Calculated properties

Crystal	Symmetry	System	Theory	Remark	Result	experiment
Sn(CN2)2	Pbcn	-	r2SCAN+rVV10	-	magnetic moment 0.00 μB/atom	-
BiIrSe	Pbca	-	r2SCAN+rVV10	-	formation energy -0.32 eV/atom	-
PtThTe	P4/nmm	-	r2SCAN+rVV10	-	volume 26.1 Å³/atom	-
Sc15Hf6Hg4Cd2B36	C2/m	-	DFT (r2SCAN)	-	computed band gap 0.00 eV	-
Sc7Hf12ZrMo4N24	C2	-	DFT (r2SCAN)	-	density 10.04 g/cm³; energy above competing phases 15 meV/atom; cohesive energy 6.98 eV/atom; states at Fermi level 0.10 per eV per atom	-
MgZn2TeSe2	Cmc21	(100) surface	r2SCAN+rVV10	-	surface energy 0.46 J/m2	-
NaSr3SiS3	Pban	V_S⁰ center	DFT (r2SCAN)	-	change of the net moment by a vacancy 0.00 μB	-
TlAg6V5F36	C2/m	-	DFT (r2SCAN)	the magnetic order is undecided	magnetic moment 0.04 μB/atom	-
LiPt2Cu3	Pmmm	-	DFT (r2SCAN)	-	shear modulus 58 GPa; Young's modulus 155 GPa	-
Ti3CuAu2	Pmma	(1 0 0) slab	DFT (r2SCAN)	-	work function 4.36 eV	-
Hg6SiAs2S2F6	P3m1	-	r2SCAN+rVV10	-	shear modulus 5 GPa; Young's modulus 15 GPa	-
Li18ScHf3Zr5N17	P1	-	DFT (r2SCAN)	-	density 5.13 g/cm³; energy above competing phases 32 meV/atom; cohesive energy 4.94 eV/atom	-
AgCrO4	Cmcm	-	r2SCAN+U	-	magnetic moment 0.00 μB/atom	-
Y2NiS	Cmcm	-	hybrid DFT (HSE06)	-	computed band gap 0.00 eV	-
K3Ca12Bi4Se3Br9	R32	-	hybrid DFT (HSE06)	-	computed band gap 2.31 eV	-
HfZrCuZn2Al	Cm	-	DFT (r2SCAN)	-	magnetic moment 0.34 μB/atom	-
Na3ScCl6	R-3	-	r2SCAN+rVV10	-	bulk modulus 27 GPa	-
ScGaTe3	Cmc2_1	-	G0W0 from r2SCAN (with r2SCAN's spin-orbit coupling added)	-	computed least direct gap by G0W0 with spin-orbit coupling 1.13 eV; computed excess of the least direct gap over the band gap by G0W0 with spin-orbit coupling 0.00 eV	-
Cu3B2O6	Cmmm	-	r2SCAN+U+rVV10	-	volume 9.8 Å³/atom	Cu3B2O6 (P-1): volume 10.25 Å³/atom (diffraction)
YRhMoO6	Pna2_1	-	hybrid DFT (HSE06)	-	computed band gap 1.97 eV	-
Ba5Hf2S11	P1	-	r2SCAN+rVV10	-	volume 27.9 Å³/atom	-
Nb13VAlB30	P-6m2	-	DFT (r2SCAN)	-	shear modulus 203 GPa; Young's modulus 492 GPa	-
AgCuAl2S4	I-4	-	r2SCAN+rVV10	-	volume 19.5 Å³/atom	-
CaGdO2	R-3m	(0001) slab	DFT (r2SCAN)	-	surface energy 1.10 J/m2	-